Simulation summary

We ran GGA-PBE on Sr3ZnPtO6 (R-3c) and found that its atomic volume is 14.1 Å3/atom. In experiments on it, the volume is 13.65 Å³/atom (293 K, diffraction).

When AlCu (Pm-3m) is calculated with GGA-PBE, the unit-cell parameter a is 2.989 Å, the mass per unit volume is 5.630 g/cc and the average nearest-neighbour interatomic distance is 2.589 Å. In experiments on AlCu (body-centered orthorhombic), the density is 5.13 g/cm³.